We ran HSE06 on hexagonal Pt6MoCr (space group P-6m2, hexagonal) (remark: doubtful) and found that its volume per atom is 15.0 Å³/atom. We ran PBEsol on tetragonal Al5Cu3Pt2 (space group P4/mmm, tetragonal) and found that its volume per atom is 13.6 Å³/atom. We ran MACE-MPA-0 (machine-learned potential) on orthorhombic GaNiAu4 (space group Cmmm, orthorhombic) and found that its volume per atom is 16.4 Å³/atom. We ran PET-OMat-S (machine-learned potential) on L12 Pd3Fe (space group Pm-3m, cubic) (-2.4% strain applied along the [110] axis) and found that its ΔE vs. the undeformed cell is 5.249 meV per atom and its uniaxial stress (tension positive) is -4.996 GPa. When rhombohedral Cu4Ni3Co (space group R3m, rhombohedral) is calculated with EAM (force field), the single-crystal elastic constant C44 is 59.23 GPa, the Poisson's ratio (Hill) is 0.289, the aggregate compressional wave velocity VP is 5.117 km s⁻¹, the transverse wave speed cT in a polycrystalline solid is 2.789 km s⁻¹ and the Debye temperature from elastic constants is 412.0 K. When cubic ZnPtTaLi (space group F-43m, cubic) is calculated with HSE06, the ΔEf is -0.54 eV per atom. When rhombohedral GaV3Mn2S8 (space group R-3m, rhombohedral) is calculated with PBEsol (remark: not the ground state), the theoretical density is 3.907 g cm⁻³, the mean nearest-neighbour distance is 2.342 Å, the lattice constant a is 6.970 Å, the unit-cell parameter c is 17.85 Å and the average V-site bond length (6 nearest neighbors) is 2.411 Å. When CsRbNbCl4Br2 (space group I-4m2) is calculated with PBEsol, the density of states within about 0.2 eV of the Fermi energy is 1.110 states/eV per atom. We ran SevenNet-l3i5+D3(BJ) (machine-learned potential) on rhombohedral Sc2CI2 (space group R-3m, rhombohedral) (R-3m before relaxation) and found that its ΔEf is -1.17 eV per atom. We ran HSE06 on rhombohedral ZnLuPO (space group R-3m, rhombohedral) (+2.4% strain applied along the [0001] axis) and found that its lattice constant a is 3.827 Å, its unit-cell parameter c is 30.74 Å, its theoretical density is 7.341 g cm⁻³, its mean nearest-neighbour distance is 2.295 Å, its shortest O–X distance (X in the first shell) is 2.240 Å and its longest O–neighbour distance in the first coordination sphere is 2.278 Å. We ran r2SCAN on LiSeAsS (space group Cm) (-1% biaxial strain in the (100) plane) and found that its orientationally averaged effective hole mass (harmonic average) is 0.091 m0 and its median ħω of optical transitions is 1.289 eV. When Ru3Ir (space group P3m1) is calculated with MACE-MPA-0 (machine-learned potential), the volume per atom is 14.0 Å³/atom. When hexagonal ordered In0.25Al0.75S (space group P63mc, hexagonal) is calculated with N12-SX, the theoretical band gap is 2.25 eV. When tetragonal In4CoPd (space group P4/mmm, tetragonal) is calculated with PBEsol, the density of states within about 0.2 eV of the Fermi energy is 0.611 states/eV per atom, the modulus of rigidity (Hill average) is 33.34 GPa, the VRH Young's modulus is 89.69 GPa, the single-crystal elastic constant C11 is 140.5 GPa, the single-crystal elastic constant C12 is 73.85 GPa and the single-crystal elastic constant C13 is 74.68 GPa. When triclinic NiAlMo8Ta2 (space group P-1, triclinic) is calculated with r2SCAN+rVV10, the theoretical band gap is 0.00 eV. We ran r2SCAN on monoclinic HgCu2SiSeS2Te (space group Cm, monoclinic) (+3% strain applied along the [001] axis) and found that its volume per atom is 22.4 Å³/atom. When V5Te4 (space group I4/m) (at 1.5 GPa) is calculated with PBEsol, the net magnetic moment μ is 0.04 Bohr magnetons per atom. When monoclinic MgGeO3 (space group P21/m, monoclinic) is calculated with rSCAN, the theoretical smallest direct gap is 4.201 eV. Experiment gives MgGeO3 (Pbca) an optical gap of 5.68 eV (polycrystal, 295 K, diffuse reflectance). When monoclinic AuAsO2 (space group C2/m, monoclinic) is calculated with PBEsol, the average As-site bond length (6 nearest neighbors) is 2.231 Å. We ran r2SCAN on hexagonal Al2Cu3Ti (space group P63/mmc, hexagonal) and found that its density of states within about 0.4 eV of the Fermi energy is 0.439 states/eV per atom. We ran r2SCAN on monoclinic MnSbS2Br (space group C2/m, monoclinic) ((001) in-plane biaxial strain of -2%) and found that its volume per atom is 23.0 Å³/atom. In experiments on unstrained MnSbS2Br (C2/m), the volume is 23.38 Å³/atom (diffraction). We ran r2SCAN on InHfTi2N4 (space group P2/m) (+2.25% shear strain between [001] and [010]) and found that its density of states within about 0.2 eV of the Fermi energy is 0.470 states/eV per atom, its ΔE vs. the undeformed cell is 2.563 meV per atom and its τ is 3.327 GPa. When orthorhombic V6ZrHfN8 (space group Fmmm, orthorhombic) is calculated with r2SCAN, the density of states within about 0.4 eV of the Fermi energy is 0.766 states/eV per atom. When Co2PdSe4 (space group P-1) (C2/m order) is calculated with PBEsol, the density of states within about 0.4 eV of the Fermi energy is 0.671 states/eV per atom. We ran LDA on MnRhNiIn (space group Pmmm) and found that its Debye temperature from elastic constants is 376.8 K. We ran r2SCAN on triclinic Ni2Pt3Fe (space group P1, triclinic) (chemically ordered, P1) and found that its net magnetic moment μ is 0.98 Bohr magnetons per atom. When trigonal SnPdZr6 (space group P3, trigonal) is calculated with PET-OMAD-S (machine-learned potential), the modulus of rigidity (Hill average) is 43.54 GPa, the VRH Young's modulus is 114.8 GPa, the single-crystal elastic constant C11 is 159.8 GPa, the single-crystal elastic constant C12 is 72.11 GPa, the single-crystal elastic constant C13 is 83.18 GPa and the single-crystal elastic constant C33 is 149.9 GPa. We ran PBEsol on orthorhombic Al2RuCuCo4 (space group Cmmm, orthorhombic) and found that its volume per atom is 11.4 Å³/atom. We ran PBEsol on Hf10Ga6N (space group P-31m) (remark: without LO-TO splitting) and found that its ω_max(Γ) is 456 cm-1. We ran PET-OMat-S (machine-learned potential) on monoclinic AgCsS3 (space group C2/c, monoclinic) ((001) in-plane biaxial strain of +1%) and found that its volume per atom is 31.2 Å³/atom. When orthorhombic Ga2CoFe5 (space group Pbam, orthorhombic) is calculated with PBEsol, the ΔEf is -0.14 eV per atom. When TiMnIrRu (space group P-43m) is calculated with HSE06, the net magnetic moment μ is 1.08 Bohr magnetons per atom.